Computed values

caustic soda (Pbcm) by HSE -> magnetization M 0.00 μ_B/atom
silver bismuth sulphide (R-3m) by r2SCAN+rVV10 -> static relative permittivity 72.5
ordered NbSe0.5S1.5 (P-3m1) by r2SCAN, for the best-conducting or the mean polarisation (remark: above a zero of ε1 at 2.38 eV that is too damped to count) -> first plasmon energy Ep (best-conducting or mean polarisation) 21.16 eV
rock salt lead monotelluride (Fm-3m) by r2SCAN+rVV10 -> heat of formation -0.49 eV/atom [experimental value: formation enthalpy = -70.6 kJ/mol (at 298 K)]